Calculated properties

According to PBE0, titanium manganese oxide (TiMnO3) (space group R3c, No. 161) (-2.4% biaxial strain in the (0001) plane) has a calculated electronic band gap of 3.7 eV.
As measured, Fe3Si (Fm-3m) has a band gap of 0 eV (metallic, no gap). At the PBEsol level, D03 triiron silicide shows a calculated electronic band gap of 0.0 eV.
According to HSE06+D3(BJ), TiSHCl (space group R3m, No. 160) has a calculated electronic band gap of 2.0 eV.
According to DD-r2SCANH, rubidium copper tungsten oxide (RbCuWO4) (space group I-4, No. 82) (-1.5% biaxial strain in the (001) plane) has a calculated electronic band gap of 4.3 eV.
According to SCAN, Na2LaYS4 (space group P2/m) (on the lattice of Na2LaYSe4) has a calculated electronic band gap of 3.0 eV.
At the HSE12s level, Ge2Ga2Se5 (space group P-3m1, No. 164) shows a calculated electronic band gap of 0.0 eV.
At the GAM level, intermetallic Zr4PtIn2Ga (space group I4/mmm, No. 139) shows a calculated electronic band gap of 0.0 eV.
At the HSE03 level, intermetallic WRe4Al (space group F-43m, No. 216) shows a calculated electronic band gap of 0.0 eV.
At the evGW0@r2SCAN level, magnesium cadmium zinc telluride (Mg2CdZnTe4) (space group Cm, No. 8) (-1% uniaxial strain along [001]) shows a calculated electronic band gap of 2.8 eV.
According to HSE06, dibarium trisilicate (space group P2_1, No. 4) (-0.75% biaxial strain in the (001) plane) has a calculated electronic band gap of 6.3 eV.
At the HSE06 level, TiKF2Cl2 (space group P4/mmm, No. 123) shows a calculated electronic band gap of 0.0 eV.
According to PBEsol, strontium tin lead oxide (Sr8SnPbO12) (space group R-3, No. 148) (+2% uniaxial strain along [11-20], other dimensions held) has a calculated electronic band gap of 2.3 eV.
At the PBEsol+SOC level, magnesium manganese carbide (MgMn2C) (space group R3m, No. 160) shows a calculated electronic band gap of 0.0 eV.
According to LDA, niobium vanadium ruthenium silicide (NbVRu3Si2) (space group R3m, No. 160) (+3% biaxial strain in the (0001) plane) has a calculated electronic band gap of 0.0 eV.
When AgGaTe2 (chalcopyrite, I-42d) is measured, the band gap is 1.32 eV (300 K). At the r2SCAN level, AgGaTe2 (space group Ima2) shows a calculated electronic band gap of 0.0 eV.
According to r2SCAN, strontium yttrium sulfide (SrY2S3) (space group P-3m1, No. 164) (P3m1 order with 17% unlike pairs) has a calculated electronic band gap of 0.0 eV.
Experimentally, Bi2GeO5 (orthorhombic, Cmc21) has an optical gap of 3.35 eV (powder, nanostructure, from absorption edge near 370 nm, nanosheet microflowers, UV-vis diffuse reflectance). According to PBEsol, Bi2GeO5 (space group Cmc2_1, No. 36) (-1.2% uniaxial strain along [010]) has a calculated electronic band gap of 2.4 eV.
According to v2-sregTM, scandium hafnium nitride (Sc2HfN3) (space group P-3m1, No. 164) has a calculated electronic band gap of 0.0 eV.
At the DD-RSH-CAM level, cesium gold mercury sulfide (CsAuHgS2) (space group Cmme, No. 67) shows a calculated electronic band gap of 3.0 eV.
According to r2SCAN, Ag2GeS2Te (space group Imm2, No. 44) has a calculated electronic band gap of 0.4 eV.
At the LDA level, K2NiF4-type calcium orthogermanate (space group I4/mmm, No. 139) (+1.5% uniaxial strain along [110], other dimensions held) shows a calculated electronic band gap of 3.1 eV.
According to LDA, intermetallic Fe3Pd4 (space group C2/m, No. 12) has a calculated electronic band gap of 0.0 eV.
At the HSE06 level, CsSr2BiO5 (space group Immm) shows a calculated electronic band gap of 2.9 eV.
At the HSE06 level, intermetallic MoNiAg2Al6 (space group Amm2, No. 38) (-3% uniaxial strain along [100]) shows a calculated electronic band gap of 0.0 eV.
When In0.75Al0.25P (alloy, P63mc) is measured, the band gap is 2.05 eV (nanostructure, 300 K, cathodoluminescence). At the HSE06 level, ordered In0.75Al0.25P (space group R-3m, No. 166) shows a calculated electronic band gap of 0.0 eV.
At the LDA level, cesium indium fluoride (Cs2InF5) (space group P4/mmm, No. 123) (-1.5% biaxial strain in the (001) plane) shows a calculated electronic band gap of 4.9 eV.
According to r2SCAN+D3(BJ), Sb4As2TeS3 (space group Cm, No. 8) (+1.6% uniaxial strain along [010]) has a calculated electronic band gap of 0.3 eV.
Measurements on In0.75Ga0.25As (alloy, F-43m) find a band gap of 0.57 eV (12 K, band-to-band photoluminescence peak). According to HSE06, In3GaAs4 (space group Amm2) has a calculated electronic band gap of 0.6 eV.
At the HSE03 level, Ba2GeS3 (space group C2/c, No. 15) shows a calculated electronic band gap of 2.7 eV.
At the v2-sregTM level, intermetallic HfTiAg (space group I4mm, No. 107) shows a calculated electronic band gap of 0.0 eV.
At the OFR2 level, Bi6O8S (space group R-3, No. 148) shows a calculated electronic band gap of 1.9 eV.
At the LDA level, potassium sodium tantalum oxide (K2NaTa3O9) (space group P-3m1, No. 164) shows a calculated electronic band gap of 2.1 eV.